{"formula": "tetragonal YVO4", "sg": "P4/nbm", "xc": "DFT-PBEsol", "atomic volume [Å³ per atom]": 11, "experiment": "YVO4 (I41/amd): volume 13.28 Å³/atom (diffraction)"}
{"formula": "monoclinic InB3As2Sb2", "sg": "C2", "xc": "PET-OMat-S (machine-learned potential)", "atomic volume [Å³ per atom]": 20}
{"formula": "monoclinic Fr2K3Cl5", "sg": "C2/m", "xc": "DFT-HSE06", "atomic volume [Å³ per atom]": 38}
{"formula": "cubic NbPd2Sn", "sg": "Fm-3m", "xc": "MACE-MPA-0 (machine-learned potential)", "atomic volume [Å³ per atom]": 18}
{"formula": "orthorhombic CaAlSi", "sg": "Imma", "xc": "DFT-PBEsol", "atomic volume [Å³ per atom]": 19}
{"formula": "Li3Zn", "sg": "P-6m2", "xc": "DFT-HSE06", "atomic volume [Å³ per atom]": 17}
{"formula": "tetragonal Y2RuAl", "sg": "P4/mmm", "xc": "DFT-HSE06", "atomic volume [Å³ per atom]": 22}
{"formula": "monoclinic Mo2SeTe3", "sg": "Pm", "case": "-3% uniaxial strain along [100]", "xc": "DFT (LDA)", "atomic volume [Å³ per atom]": 24}
{"formula": "orthorhombic Ta3NbRh4In2", "sg": "Amm2", "case": "-0.8% biaxial strain in the (010) plane", "xc": "DFT-HSE06", "atomic volume [Å³ per atom]": 17}
{"formula": "Sc3ZnO", "sg": "Pm-3m", "xc": "DFT-HSE06", "atomic volume [Å³ per atom]": 17}
{"formula": "hexagonal TiSe", "sg": "P63/mmc", "case": "-0.5% uniaxial strain along [0001]", "xc": "DFT-PBEsol", "atomic volume [Å³ per atom]": 16, "experiment": "unstrained TiSe (P63/mmc): volume 17.06 Å³/atom (diffraction)"}
{"formula": "SnPb2O4", "sg": "P1", "xc": "r²SCAN+rVV10", "atomic volume [Å³ per atom]": 18}